{"formula": "Li₅Pt₄", "sg": "P3̄m1, No. 164", "xc": "PBEsol", "D_calc [g/cc]": 10.85, "electronic DOS g(E_F) [per eV per atom]": 0.30}
{"formula": "cesium hexachloroplumbate(IV)", "sg": "Fm3̄m, No. 225", "xc": "r²SCAN+rVV10", "volume per atom [Å^3/atom]": 30.9, "experiment": "volume 31.39 Å³/atom (diffraction)"}
{"formula": "SrZn₂As₂", "sg": "P3̄m1, No. 164", "xc": "r²SCAN+rVV10", "effective mass of electrons [m_0]": 0.17}
{"formula": "YGeSbO₆", "sg": "Cm, No. 8", "xc": "HSE06", "volume per atom [Å^3/atom]": 12.6}